[HSEsol] YAlO3 (yttrium orthoaluminate) (R-3c, No. 167), 2.5 GPa: calculated band gap = 6.77 eV
[PBEsol] SnSi3O8 (C2/m, No. 12), (010)-plane biaxial strain: +2%, cell clamped out of plane: calculated band gap = 2.93 eV
[LAK] GeHfO4 (P312): calculated band gap = 4.76 eV
[HSE06@PBE] InAl3SbAs3 (Cm, No. 8): calculated band gap = 1.55 eV
[PBE+D3] CdSnO3 (cadmium metastannate) (R32, No. 155), +1% equibiaxial strain in (11-20): calculated band gap = 0.16 eV; vs measured: unstrained CdSnO3 (Pnma): optical gap = 3.0 eV (at an unstated temperature)
[GW (G0W0@PBE)] cubic STO, ε_[111] = +3%, uniaxial: calculated band gap = 3.06 eV; vs measured: unstrained SrTiO3 (perovskite, Pm-3m): band gap = 3.3 eV
[optB88-vdW] Hf2Nb2N3 (R3m): calculated band gap = 0.00 eV
[r2SCAN] W2Mo2S3Te5 (Pm, No. 6), ε_[100] = +1.5%, uniaxial: calculated band gap = 0.62 eV
[HSE06] InSe (indium monoselenide) (I4/mcm, No. 140): calculated band gap = 0.30 eV; vs measured: InSe (phase not stated): band gap = 1.3 eV (298 K, direct, bulk)
[PBEsol] MgZn3S4 (Pm, No. 6), +2.4% [010] uniaxial strain, lateral dimensions fixed: calculated band gap = 2.17 eV; vs measured: Zn0.75Mg0.25S (alloy, P63mc): band gap = 3.95 eV (film, 300 K, optical transmission)
[rVV10] SnHgS2 (Pm, No. 6): calculated band gap = 0.00 eV
[PBEsol] BaPbRu2O6 (P4/nbm): calculated band gap = 0.00 eV
[HSE06@PBE] corundum-type Mg4Ta2O9: calculated band gap = 6.18 eV
[HSE06@PBE] GeSiO4 (P2_1/c, No. 14), ε_[001] = +0.75%, uniaxial: calculated band gap = 5.06 eV
[HSE06] HfTe5, sheet (remark: doubtful: the step to a band edge, which was taken from another method's bands, may not hold here): calculated band gap = 0.00 eV
[PBEsol] Ti4AlC2Sn (P-6m2), +6.75% shear strain between [11-20] and [0001]: calculated band gap = 0.00 eV